DFT results

r2SCAN+rVV10 gives V3Se2 [I4/mmm, #139] (remark: without LO-TO splitting) a highest optical phonon frequency at Γ of 371 cm-1. PBEsol gives InAl5N4Sb2 [R3, #146] (remark: without LO-TO splitting) a highest optical phonon frequency at Γ of 786 cm-1. r2SCAN predicts that VGeP [I4mm, #107] (remark: without LO-TO splitting) has a highest optical phonon frequency at Γ of 317 cm-1. MACE-MPA-0 (machine-learned potential) gives WMoIrAl [F-43m, #216] (remark: without LO-TO splitting) a highest optical phonon frequency at Γ of 274 cm-1. PET-OMAD-S (machine-learned potential) predicts that Hg3PI3 [Pm] (remark: without LO-TO splitting) has a highest optical phonon frequency at Γ of 336 cm-1. r2SCAN predicts that Sc4PSe3 [Pm-3m] (remark: without LO-TO splitting) has a highest optical phonon frequency at Γ of 284 cm-1. PBEsol gives Ga3In2Bi5 [I-4m2, #119] (+0.8% (100) biaxial strain) (remark: without LO-TO splitting) a highest optical phonon frequency at Γ of 178 cm-1. r2SCAN predicts that GaB3Sb2As2 [Cm] (remark: doubtful: differences from other cells or methods may come from unequal k-meshes, smearings or other settings; without LO-TO splitting) has a highest optical phonon frequency at Γ of 620 cm-1. vdW-DF2 gives RbAgC2 [P4/mmm, #123] (remark: without LO-TO splitting) a highest optical phonon frequency at Γ of 1960 cm-1. Measurements on it find a highest zone-centre phonon of 1961 cm⁻¹ (powder, Raman). r2SCAN predicts that BeCdZn2S4 [R3m, #160] (+1.5% (0001) biaxial strain) (remark: without LO-TO splitting) has a highest optical phonon frequency at Γ of 601 cm-1. r2SCAN gives Hf4N [Pm-3m, #221] (-2.25% axial strain in the [001] direction) (remark: without LO-TO splitting) a highest optical phonon frequency at Γ of 531 cm-1. PET-OMAD-S (machine-learned potential) predicts that Hg3S2Te [P63mc, #186] (remark: without LO-TO splitting) has a highest optical phonon frequency at Γ of 273 cm-1.